Compound & Space group & Case & experimental value & Method & Remark & top zone-centre optical mode [cm^-1] \\
\hline
ordered Ga$_{0.75}$Al$_{0.25}$As & Cm & same cell size and shape as Ga$_3$AlP$_4$ & - & GGA-PBEsol & without LO-TO splitting & 405 \\
AgCsF$_2$ & R$\bar{3}$m & - & - & r2SCAN meta-GGA & without LO-TO splitting & 477 \\
Ti2ZrN3 & I4/mmm & - & - & r2SCAN meta-GGA & without LO-TO splitting & 602 \\
IrMgNbZn & F$\bar{4}$3m & - & - & GGA-PBEsol & without LO-TO splitting & 307 \\
ZrW2S5Se & Cm & at 4.5 GPa & - & rVV10 & without LO-TO splitting & 417 \\
ordered In$_{0.5}$Al$_{0.5}$P$_{0.25}$As$_{0.75}$ & P$\bar{4}$m2 & +1% biaxial strain parallel to (110) & - & rev-vdW-DF2 & without LO-TO splitting & 361 \\
cubic RuTe$_2$ & - & - & highest zone-centre phonon = 247 cm⁻¹ (single crystal, 80 K, far-infrared reflectance peak) & PET-OMAD-S (machine-learned potential) & without LO-TO splitting & 224 \\
MgPbSSe & R3m & - & - & GGA-PBEsol & without LO-TO splitting & 231 \\
ordered HfSe$_{1.5}$Te$_{0.5}$ & P3m1 & -2.25% uniaxial deformation along [1$\bar{1}$00], cell otherwise fixed & - & rVV10 & without LO-TO splitting & 215 \\
ordered CaZnSi$_{0.5}$Ge$_{0.5}$ & P$\bar{6}$m2 & - & - & HSE06 hybrid DFT & without LO-TO splitting & 311 \\
AuNiPb$_2$ & P$\bar{3}$m1 & - & - & HSE06 hybrid DFT & without LO-TO splitting & 197 \\
FH$_2$MgRb & P4/mmm & uniaxial [110] strain of +0.75% & - & GGA-PBEsol & without LO-TO splitting & 1082 \\
CaPt$_2$Y & P4/mmm & uniaxial [001] strain of +1.5% & - & HSE06 hybrid DFT & without LO-TO splitting & 222 \\
Ca$_2$P$_2$Sr & P$\bar{3}$m1 & - & - & DFT-LDA & without LO-TO splitting & 272 \\
LaNaOTe & P4/nmm & - & - & SevenNet-l3i5 (machine-learned potential) & without LO-TO splitting & 437 \\
ordered GaTe$_{0.5}$S$_{0.5}$ & P$\bar{3}$m1 & [1$\bar{1}$00]–[0001] shear strain: +6.75% & - & r2SCAN+D3(BJ) & without LO-TO splitting & 314 \\
ordered Hf$_{0.5}$Zr$_{1.5}$PtN & P3m1 & - & - & MACE-MPA-0 (machine-learned potential) & without LO-TO splitting & 361 \\
Bi$_3$SbTl$_4$ & P$\bar{4}$3m & same cell size and shape as In$_4$SbBi$_3$ & - & HSE06 hybrid DFT & without LO-TO splitting & 146 \\
SrN3Cl & P21/m & - & - & r2SCAN+D3(BJ) & without LO-TO splitting & 2169 \\
TlSiS3 & P-31m & - & - & PET-OMAD-S+D3(BJ) (machine-learned potential) & without LO-TO splitting & 540 \\
As$_2$Se$_3$ & C2/m & uniaxial [100] strain of -1.5% & - & PET-OMat-S+D3(BJ) (machine-learned potential) & without LO-TO splitting & 246 \\
ordered YSc$_{0.5}$Al$_{0.5}$N$_2$ & R3m & - & - & PET-OMAD-S (machine-learned potential) & without LO-TO splitting & 647 \\
Al$_3$Sc$_2$Zn & R$\bar{3}$m & +0.75% biaxial strain parallel to (0001) & - & PET-OMat-S (machine-learned potential) & without LO-TO splitting & 423 \\
Al$_6$NbTi$_4$W & C2/m & - & - & GGA-PBEsol & without LO-TO splitting & 346 \\
Ga$_2$O$_7$Si$_2$ & C2/m & - & - & r2SCAN+D3(BJ) & without LO-TO splitting & 1243 \\
ordered K$_2$Si$_{0.5}$Ge$_{0.5}$P$_2$ & I222 & uniaxial [001] strain of -1% & - & r2SCAN meta-GGA & without LO-TO splitting & 448 \\
ordered Ge$_{0.875}$Si$_{0.125}$ & Cm & [100]–[010] shear strain: +2.25% & - & GGA-PBEsol & without LO-TO splitting & 384 \\
Nb$_2$NiTi & P4mm & - & - & MACE-MPA-0 (machine-learned potential) & without LO-TO splitting & 220 \\
HfRuCuSi2 & I-4m2 & +1.5% biaxial strain in the (001) plane & - & MACE-MPA-0 (machine-learned potential) & without LO-TO splitting & 465 \\
CMgSc$_2$ & R$\bar{3}$m & - & - & HSE06 hybrid DFT & without LO-TO splitting & 493 \\
ordered Mg$_{0.75}$Cd$_{0.25}$O & P3m1 & - & - & r2SCAN meta-GGA & without LO-TO splitting & 667 \\
ordered Mg$_{0.25}$Zn$_{0.75}$O & P$\bar{4}$m2 & same cell size and shape as CdZn$_3$O$_4$ & - & MACE-MPA-0 (machine-learned potential) & without LO-TO splitting & 512 \\